Computed values

compound & symmetry & case & method & remark & V/N [A^3/atom] & expt. \\
\hline
V2La2O9 & C2/m & at 5 gigapascals & DFT (PBE) & - & 13 & - \\
tantalum mononitride & P6_3/mmc & - & rev-vdW-DF2 & - & 11 & volume = 9.89 Å³/atom (diffraction) \\
Al2NP & R3m & - & r2SCAN meta-GGA & - & 15 & - \\
diamond-cubic germanium & Fd-3m & - & DFT (PBE) & - & 24 & volume = 22.64 Å³/atom (298 K, diffraction) \\
potassium metal & Im-3m & - & DFT (PBE) & doubtful & 74 & volume = 71.77 Å³/atom (66 K, diffraction) \\
β-quartz germanium oxide & P6_222 & - & PET-MAD-S 1.6 (machine-learned potential) & - & 16 & GeO2 (P42/mnm): volume = 9.23 Å³/atom (diffraction) \\
ZnSn2Te3 & P-3m1 & - & SevenNet-0 (machine-learned potential) & - & 30 & - \\
ordered In0.5Ga0.5Se0.75Te0.125S0.125 & Amm2 & uniaxially strained by -1% along [010] & DFT (PBE) & - & 27 & - \\
lanthanum silver oxysulfide & P3m1 & -1.6% isotropic strain within the (0001) plane & DFT (PBE) & - & 22 & unstrained LaAgOS (P4/nmm): volume = 18.74 Å³/atom (diffraction) \\
W2CrO9 & P4/mmm & - & PET-OMat-S (machine-learned potential) & - & 14 & - \\
Ag3KO2 & P-3m1 & - & DFT (PBE) & - & 24 & - \\
ordered HfGe0.5Si0.5O4 & P-4m2 & at 1.5 gigapascals & DFT (PBE) & - & 10 & - \\
ordered Hg0.5Zn0.5S0.5Se0.5 & R3m & +1% isotropic strain within the (0001) plane & DFT (PBE) & - & 25 & - \\
AlW & Cmmm & - & DFT-LDA & - & 15 & - \\
BFO & R3m & - & DFT (PBEsol) & - & 12 & BiFeO3 (R3c): volume = 12.40 Å³/atom (10 K, diffraction) \\
Pb2SnTiO6 & P4mm & +2% biaxial strain in the (001) plane & MACE-MPA-0 (machine-learned potential) & - & 14 & - \\
ordered CaSiSe1.5Te1.5 & Cm & - & DFT (PBEsol) & - & 27 & - \\
SnZr3Ba4O12 & P4/mmm & -1% isotropic strain within the (001) plane & r2SCAN meta-GGA & - & 14 & - \\
TaScCa2O6 & P4/mmm & - & MACE-MPA-0 (machine-learned potential) & - & 13 & - \\
Zr2SrPbO6 & Amm2 & - & SevenNet-0+D3(BJ) (machine-learned potential) & - & 15 & - \\
WHf2SiO8 & Pm & - & DFT (PBEsol) & - & 11 & - \\
rock salt titanium mononitride & Fm-3m & - & RPBE & - & 10 & volume = 9.51 Å³/atom (diffraction) \\
Al2NiRu & Pmmm & P4/mmm ordering, 33% unlike pairs & PET-OMat-S (machine-learned potential) & - & 13 & - \\
ordered AlSe0.5S0.5 & P3m1 & - & PBE+D3(BJ) & - & 23 & - \\
cadmoselite (cadmium(II) selenide) & - & -2.4% isotropic strain within the (0001) plane & PBE+D3(BJ) & - & 28 & unstrained CdSe (P63mc): volume = 28.05 Å³/atom (diffraction) \\
Ge3Si & R-3m & +0.5% biaxial strain in the (0001) plane & Tersoff (force field) & - & 22 & - \\
ordered W0.2Mo0.8C & Amm2 & -0.8% isotropic strain within the (001) plane & MACE-MPA-0 (machine-learned potential) & - & 10 & - \\
W2Hf2C3 & R-3m & uniaxially strained by +0.5% along [0001] & DFT (PBE) & - & 13 & - \\
AlCuTi2 & P3m1 & - & SevenNet-0 (machine-learned potential) & - & 16 & - \\
Ba2YTaF12 & C222 & +1% uniaxial strain along [010] & DFT (PBEsol) & - & 15 & - \\
AsB3 & Cm & - & rVV10 & - & 13 & - \\
LaGaO3 & Imma & - & PBE+D3 & - & 12 & LaGaO3 (Pnma): volume = 11.78 Å³/atom (diffraction) \\